NbWPt6 (space group P-6m2) was studied in r2SCAN, where its V/N equals 15.5 Å3/atom.
MgCo3(P2O7)2 (space group P21/c) was studied in r2SCAN+U, where its V/N equals 10.7 Å3/atom.
Within r2SCAN, AuCuSi (space group No. 216) is found to have a V/N of 15.8 Å3/atom.
Within r2SCAN, CdF<sub>6</sub>InLi (space group No. 102) is found to have a V/N of 13.2 Å3/atom.
Measurements on Sn3Sr5 (I4/mcm) find a volume of 36.60 Å³/atom (diffraction). Within r2SCAN, Sn<sub>3</sub>Sr<sub>5</sub> (space group No. 140) is found to have a V/N of 38.1 Å3/atom.
As measured, CsEuO12P4 (P21/c) has a volume of 13.85 Å³/atom (293 K, diffraction). CsEuO<sub>12</sub>P<sub>4</sub> (space group No. 14) was studied in r2SCAN, where its V/N equals 14.0 Å3/atom.
Experimentally, O4PV (Cmcm) has a volume of 10.65 Å³/atom (diffraction). Within r2SCAN+U, O<sub>4</sub>PV (space group No. 62) is found to have a V/N of 11.7 Å3/atom.
Hg2NbBr5 (space group I4mm) was studied in r2SCAN+rVV10, where its V/N equals 32.1 Å3/atom.
Within r2SCAN+rVV10, BaGeP<sub>2</sub> (space group No. 15) is found to have a V/N of 25.7 Å3/atom.
Within r2SCAN, Ge<sub>2</sub>Nb (space group No. 139) is found to have a V/N of 16.3 Å3/atom.
Within r2SCAN, Al<sub>3</sub>CaCu (space group No. 62) is found to have a V/N of 18.4 Å3/atom.
BiGa<sub>2</sub>Sb (space group No. 122) was studied in r2SCAN+rVV10, where its V/N equals 29.9 Å3/atom.
Within r2SCAN, MnFe2Ni9 (space group P4/mmm) is found to have a V/N of 11.0 Å3/atom.
Ba<sub>2</sub>CeO<sub>6</sub>U (space group No. 12) was studied in r2SCAN+U, where its V/N equals 17.4 Å3/atom.
Within r2SCAN+rVV10, Cl<sub>6</sub>EuKRb<sub>2</sub> (space group No. 166) is found to have a V/N of 35.5 Å3/atom.
In experiments on BiNaO2 (C2/c), the volume is 15.60 Å³/atom (diffraction). BiNaO<sub>2</sub> (space group No. 13) was studied in r2SCAN, where its V/N equals 15.6 Å3/atom.